First-principles data

HSE06+BSE gives Al2SeSBr2 [P-1] a binding energy of the lowest direct exciton of 0.692 eV and a refractive index at 589 nm with excitons of 2.121.

PET-OMat-S (machine-learned potential) predicts that Ca$_{2}$Pd$_{3}$Si [R$\bar{3}$m] (under biaxial strain of +2% in the (11$\bar{2}$0) plane, other dimensions fixed) (remark: without LO-TO splitting) has a top optical phonon of 227 cm⁻¹.

AM05 gives BaSn$_{2}$Te$_{3}$ [P$\bar{3}$m1] a volume of 35.6 Å³ per atom.

In experiments on unstrained SbNbO4 (Pna21), the band gap is 3.1 eV (powder, diffuse reflectance). DFT (r2SCAN) predicts that SbNbO$_{4}$ [Cmc2$_{1}$] (under biaxial strain of -0.8% in the (001) plane) has a computed smallest direct gap of 2.679 eV.